Simulation summary

Q: What does PBEsol give for orthorhombic NiPZr (space group No. 62)?
A: The heat of formation is -1.24 eV/atom.

Task: estimate the a learned potential, at 300 K with vibrations, on a structure that the potential relaxed and DFT didn't result for orthorhombic FeLi3O4 (space group No. 65).
Answer: V(300 K) from an ML potential including phonons 8.19 Å^3/atom

Task: estimate the r2SCAN+rVV10 result for cubic La4P3Se (space group No. 221).
Answer: frequency of the lowest-lying optic mode at the zone centre 87 1/cm and maximum zone-center phonon frequency without the nonanalytic correction 230 1/cm

Q: What does r2SCAN+rVV10 give for tetragonal CaCuSb2 (space group No. 129)?
A: The heat of formation is -0.56 eV/atom.

Q: What does r²SCAN give for orthorhombic Be2CaCu2Pd (space group No. 65)?
A: The volume per atom is 13.9 Å^3/atom.

Task: estimate the the Bethe-Salpeter equation (on r2SCAN's bands) result for antifluorite sodium telluride.
Answer: lowest singlet exciton binding energy from the Bethe–Salpeter equation 0.260 eV, E(first bright exciton) − E(S1) 0.000 meV, splitting between the lowest singlet and the first non-dark singlet 0.000 meV, total oscillator strength density of the lowest-lying bright exciton 2.36 per nm³ and oscillator strength of the first bright exciton along its strongest polarization direction 2.4 per nm³

Task: estimate the the learned potential PET-OMATPES, at its own relaxed structure and not DFT's result for trigonal In3Ni2Te2Y (space group No. 164).
Answer: mean atomic volume of the MLFF-optimized structure 24.41 Å^3/atom, formation energy from a machine learning potential at its own optimized geometries -0.462 eV/atom and energy relative to competing phases from a machine-learning potential at its own optimized geometries 251 meV/atom

Task: estimate the r2SCAN+rVV10 result for K2SnH2S3 (space group P1).
Answer: ρ_calc 2.59 g/cc and cohesion energy 3.18 eV/atom

Q: What does r²SCAN give for orthorhombic Cu4Ga3Ta6 (space group No. 19)?
A: The net spin moment is 0.00 μB per atom.

Q: What does r2SCAN+rVV10 give for monoclinic bismuth diselenide (BiSe2) (space group No. 12)?
A: The ρ_calc is 7.00 g/cc, the decomposition energy (negative if stable) is 123 meV/atom and the cohesion energy is 2.89 eV/atom.

Q: What does r²SCAN give for NaLiBr2 (space group Pmc21)?
A: The volume per atom is 29.6 Å^3/atom.

Task: estimate the r²SCAN result for tetragonal tetratantalum hafnium pentacarbide (HfTa4C5) (space group No. 139).
Answer: ρ_calc 14.09 g/cc, decomposition energy (negative if stable) 14 meV/atom, cohesion energy 8.40 eV/atom and DOS at the Fermi level 0.28 per eV per atom

Q: What does DD-r2SCANH give for alpha-Al2O3 (space group R-3c)?
A: The theoretical energy gap is 10.23 eV.
In experiments on it, the band gap is 8.8 eV (α, direct).

Task: estimate the r²SCAN result for Tc3B4C (space group P63/mmc).
Answer: net spin moment 0.00 μB per atom

Q: What does PBE give for rhombohedral Ac2INi2 (space group No. 166)?
A: The ρ_calc is 8.01 g/cc, the decomposition energy (negative if stable) is -96 meV/atom, the cohesion energy is 4.34 eV/atom and the DOS at the Fermi level is 0.79 per eV per atom.

Task: estimate the PBEsol result for CsCl-type silver(I) bromide (compare: structure).
Answer: volume V from the PBE functional revised for solids (PBEsol) 21.29 Å^3/atom and PBEsol formation enthalpy ΔHf at 0 K -0.087 eV/atom
Experimentally, AgBr (Fm-3m) has a volume of 24.04 Å³/atom (diffraction) and a formation enthalpy of -101 kJ/mol, or -0.523 eV/atom (298 K).